Simulation summary

LiW6Se8 (space group R-3)
functional: PET-OMAD-S (machine-learned potential)
bulk elastic modulus: 55 GPa

ordered Sc₀.₂₅Ga₀.₂₅Al₀.₅N (space group No. 156), (0001)-plane biaxial strain: -1.5%
functional: PET-MAD-S 1.6 (machine-learned potential)
mean atomic volume: 11.4 Å³ per atom

A15 SnTa₃, (001)-plane biaxial strain: -1.2%
functional: DFT-PBEsol
density ρ: 15.27 g/cm3
avg. NN distance r_NN: 2.677 Å
shortest Ta–X distance (X in the first shell): 2.568 Å
distance from tantalum to the furthest atom in its first coordination sphere: 3.247 Å
out-of-plane strain ε_⊥ for the (001) orientation: 1.083 %

NbLaBa₂O₆ (space group No. 12), (010)-plane biaxial strain: +1.5%
functional: DFT-r2SCAN
distance from lanthanum to the furthest atom in its first coordination sphere: 2.431 Å
out-of-plane strain ε_⊥ for the (010) orientation: -1.285 %

Ti2ZrVSi4 (space group Pmmm), on the lattice of Ti2TaVSi4
functional: DFT-r2SCAN
avg. NN distance r_NN: 2.524 Å
average Zr-site bond length (12 nearest neighbors): 2.798 Å

MnCoAs4 (space group P2/m), +2% biaxial strain in the (001) plane
functional: DFT-PBEsol
lattice constant a: 5.375 Å
cell length b: 2.924 Å
c: 5.913 Å
density ρ: 7.390 g/cm3
avg. NN distance r_NN: 2.363 Å
shortest As–X distance (X in the first shell): 2.362 Å

IrPtGeSi (space group No. 31), +2% uniaxial deformation along [010]
functional: DFT-PBEsol
lattice constant a: 3.571 Å
cell length b: 5.611 Å
c: 6.062 Å
density ρ: 13.34 g/cm3
avg. NN distance r_NN: 2.439 Å
shortest Pt–X distance (X in the first shell): 2.462 Å

W6Ag (space group Fmmm), -1.6% biaxial strain in the (100) plane
functional: DFT-PBE
remark: doubtful
total energy per atom referenced to zero strain: 10.15 meV/atom

AlB₃N₃P (space group No. 8)
functional: vdW-DF-C09
mean atomic volume: 10.8 Å³ per atom

ordered In₀.₅Al₀.₅P₀.₅Sb₀.₅ (space group No. 115)
functional: WC
remark: doubtful: the gap is so narrow that the bands may be crossed or inverted
computed band gap: 0.10 eV

BaSeO (space group No. 9)
functional: MACE-MPA-0 (machine-learned potential)
remark: doubtful: it relaxed to a cell whose proportions differ from the given one's by over 8%
mean atomic volume: 26.5 Å³ per atom

AuCu₂Ag (space group No. 156)
functional: vdW-DF-cx
mean atomic volume: 14.7 Å³ per atom

Sr2IrO4 (space group I4/mmm)
functional: DFT (LDA)
mean atomic volume: 13.2 Å³ per atom
observed: Sr2IrO4 (I41/acd): volume 13.89 Å³/atom (diffraction)

antifluorite Mg2Ge (space group Fm-3m)
functional: CHGNet 0.3.0 (machine-learned potential)
Hill-averaged shear modulus G_H: 15.41 GPa
E_Hill: 42.79 GPa
C11: 87.40 GPa
C12: 51.95 GPa
C44: 14.04 GPa
ν_H: 0.388
observed: shear modulus 46.8 GPa (Voigt average from measured stiffnesses), C11 118 GPa (single crystal, 298 K, adiabatic), C12 23 GPa (single crystal, 298 K, adiabatic), C44 47 GPa (single crystal, 298 K, adiabatic)

SnBaS₃ (space group No. 194)
functional: MACE-MPA-0 (machine-learned potential)
remark: without LO-TO splitting
maximum zone-center phonon frequency (no LO-TO splitting): 321 cm⁻¹

Ni₂FeTeO₆ (space group No. 146), (0001)-plane biaxial strain: +2%
functional: DFT-PBE
remark: not the ground state
mean atomic volume: 11.2 Å³ per atom

4H-SiC, P = 6 GPa
functional: HSE06+D3(BJ)
computed band gap: 3.18 eV
observed: SiC (4H, P63mc) at ambient pressure: band gap 3.26 eV (indirect)

ZnCd₂Mg₃Se₆ (space group No. 1), P1 configuration, 60% heteroatomic pairs
functional: GLLB-SC
hole effective mass (harmonic mean over directions): 0.471 m0

Sb₂S₃, two-dimensional crystal
functional: LAK
ionization potential (IP): 5.47 eV

TiO₂ (space group No. 137), at the lattice parameters of ZrO₂
functional: GW (G0W0@LDA)
computed smallest valence-to-conduction band gap at the same k-point: 3.183 eV
observed: unstrained TiO2 (anatase, I41/amd): smallest direct gap 3.98 eV (experiment quoted from earlier work)

AlGaInN₃ (space group No. 44)
functional: RPBE
computed smallest valence-to-conduction band gap at the same k-point: 1.005 eV

B1 ZnO
functional: vdW-DF-C09
ΔH_f: -1.72 eV/atom
observed: ZnO (zincite, P63mc): formation enthalpy -348.3 kJ/mol (298 K)

ordered InSe₀.₅S₀.₅ (space group No. 160), [0001] axis strained by +1.5%, remaining dimensions unchanged
functional: PBE+D3(BJ)
avg. NN distance r_NN: 2.601 Å
shortest S–X distance (X in the first shell): 2.558 Å
distance from sulfur to the furthest atom in its first coordination sphere: 2.558 Å

GaPO4 (space group I-4)
functional: PET-OMAD-S (machine-learned potential)
Hill-averaged shear modulus G_H: 22.15 GPa
E_Hill: 51.08 GPa
C11: 56.41 GPa
C12: -9.08 GPa
C13: 20.41 GPa
C33: 55.04 GPa